Calculated properties

We ran PBEsol on HfS8TiZr2 [I-42m, no. 121] (remark: without LO-TO splitting) and found that its top zone-centre optical mode is 397 1/cm. We ran LDA (VWN) on Mo2W [Fmmm, no. 69] and found that its density of states N(E) averaged over approximately EF ± 0.2 eV is 0.560 states/eV per atom and its average band velocity magnitude at EF is 7.570 10⁵ m/s. We ran PBE on BrClCoH4O2 [Cm, no. 8] (without spin polarization) and found that its atomic volume is 13 Å^3/atom. When MnTe (manganese(II) telluride) [P6_3/mmc, no. 194] is calculated with PET-OMat-S (machine-learned potential) (remark: not the ground state), the atomic volume is 24 Å^3/atom. Experimentally, MnTe (Fm-3m) has a volume of 26.73 Å³/atom (diffraction). When Au2GaGd2P [P-6m2, no. 187] (P = 8 GPa) is calculated with vdW-DF-cx+U, the N(EF) is 0.550 states/eV per atom, the spin polarization ratio near the Fermi energy is 27.47 % and the maximum spin magnetic moment on a single atom is 6.937 μ_B. When a 2D sheet of SSeW (uniaxial strain εxx = +4%, x ∥ shortest lattice vector) is calculated with WC, the electron affinity χ is 4.0 eV. We ran MEAM (force field) on zinc blende aluminium nitride (uniaxial [001] strain of +2%) and found that its atomic volume is 10 Å^3/atom. Measurements on unstrained AlN (P63mc) find a volume of 10.43 Å³/atom (diffraction). When B4SbP3 [P-43m] (+3% biaxial strain in the (110) plane, other dimensions held) is calculated with PBE+D3(BJ), the average electron effective mass is 0.31 m_e. When NiAs-type nickel monotelluride [P6_3/mmc, no. 194] is calculated with LDA, the atomic volume is 18 Å^3/atom. Experimentally, NiTe (P63/mmc) has a volume of 18.15 Å³/atom (diffraction). When NiTa2O6 (nickel tantalate) [P4_2/mnm, no. 136] (FM state) is calculated with LDA (VWN), the maximum spin magnetic moment on a single atom is 1.518 μ_B. Experiment gives NiTa2O6 (P42/mnm) an ordered moment of 1.93 μB (for Ni, at 2 K, by neutron diffraction, on a powder). When CoMn2Ni [P2/m, no. 10] is calculated with PBE (remark: not the ground state), the mean bond length between the Mn site and its 14 nearest neighbours is 2.621 Å. When antiperovskite Mn3NPd [Pm-3m, no. 221] is calculated with LDA (remark: not the ground state), the magnetization M is 1.6 μB per atom. When hcp copper (+2% isotropic strain within the (11-20) plane) is calculated with GFN1-xTB (tight binding) (remark: without LO-TO splitting), the top zone-centre optical mode is 129 1/cm. We ran PBE on MnPb2Sr [I4/mmm, no. 139] (remark: not the ground state) and found that its atomic volume is 30 Å^3/atom. We ran PBE on Pd2PtNi5 [Cmmm] and found that its density of states N(E) averaged over approximately EF ± 0.2 eV is 1.537 states/eV per atom, its spin polarization ratio near the Fermi energy is -72.78 % and its maximum spin magnetic moment on a single atom is 0.787 μ_B. We ran MS2 on a 2D sheet of GeSc2SeTe3 (+1% equibiaxial in-plane strain) (remark: doubtful) and found that its electron affinity χ is 4.7 eV. When Ta3NbO10 [Pm] (+1.6% biaxial strain in the (001) plane, other dimensions held) is calculated with LDA, the hole conductivity effective mass (directional harmonic mean) is 2.105 m_e and the mean biaxial stress (tension positive) is 6.891 GPa. When CoCu [C2/m, no. 12] (uniaxial [100] strain of -0.8%) is calculated with PBE, the longest Cu bond length in the first coordination shell is 2.675 Å and the strain averaged over the two transverse directions is 0.325 %. We ran PBEsol on KO8Rb2V [I-42m, no. 121] and found that its VRH shear modulus G is 14.27 GPa, its VRH Young's modulus is 37.55 GPa, its elastic modulus C11 is 76.86 GPa, its elastic modulus C12 is 18.32 GPa and its elastic modulus C13 is 18.76 GPa. When CSi4Sn [Cm, no. 8] (-2.25% isotropic strain within the (010) plane) is calculated with PBEsol, the density of states N(E) averaged over approximately EF ± 0.4 eV is 0.113 states/eV per atom. When Ba3O9SrTa2 [P-3m1, no. 164] (-4.5% isotropic strain within the (0001) plane) is calculated with GLLB-SC, the theoretical Eg (direct) is 6.101 eV. We ran PET-OMAD-S (machine-learned potential) on Au2CuSn3 [Cmc2_1, no. 36] (+2% isotropic strain within the (001) plane) and found that its strain energy is 6.726 meV/atom and its mean biaxial stress (tension positive) is 2.467 GPa. When D022 tantalum trialuminide (uniaxial [110] strain of +2%) is calculated with PBEsol, the lattice parameter a is 3.864 Å, the unit-cell edge length c is 8.471 Å, the theoretical density is 6.878 g/cm^3, the mean nearest-neighbour distance is 2.703 Å, the smallest first-neighbour distance of aluminum is 2.703 Å and the longest Al bond length in the first coordination shell is 2.867 Å. When unstrained TaAl3 (I4/mmm) is measured, the density is 7.02 g/cm³ (given as specific gravity). When unstrained TaAl3 (TiAl3 type (DO22), I4/mmm) is measured, a = 3.85 Å. When Mg3ZnO4 [Pm-3m] (+3.6% shear strain between [001] and [110]) is calculated with GW (G0W0 from PBE), the theoretical VBM–CBM gap is 4.2 eV. We ran HSEsol on InN3Y2 [P-3m1, no. 164] and found that its theoretical Eg (direct) is 3.012 eV. We ran SevenNet-0 (machine-learned potential) on Ba2ZrPbO6 [P4/mmm] and found that its atomic volume is 16 Å^3/atom. When Ni2RuSi6 [P-3m1, no. 164] is calculated with SCAN, the density of states N(E) averaged over approximately EF ± 0.2 eV is 0.224 states/eV per atom. We ran PBEsol on AlCe2O6Ti [P4/mmm, no. 123] and found that its atomic volume is 11 Å^3/atom. We ran PBEsol on AlCu2InS4 [I-4, no. 82] (lattice parameters set to Cu2InAlSe4 values) and found that its theoretical VBM–CBM gap is 0.2 eV. When Ti2C (dititanium carbide) [Fd-3m, no. 227] (-3% isotropic strain within the (001) plane) is calculated with PBE, the theoretical density is 4.576 g/cm^3, the mean nearest-neighbour distance is 2.081 Å, the smallest first-neighbour distance of titanium is 2.081 Å, the longest Ti bond length in the first coordination shell is 2.127 Å and the strain perpendicular to the (001) plane is 3.233 %. We ran PBE+U on GeO6Ti2 [C222, no. 21] and found that its average electron effective mass is 1.54 m_e. We ran HSE06@PBE on Ba2ZnTeO6 [Fm-3m] (-1% biaxial strain in the (001) plane) and found that its theoretical VBM–CBM gap is 2.4 eV. When unstrained Ba2ZnTeO6 (12-layer polytype, R-3m) is measured, the band gap is 3.52 eV (powder, UV-visible absorption).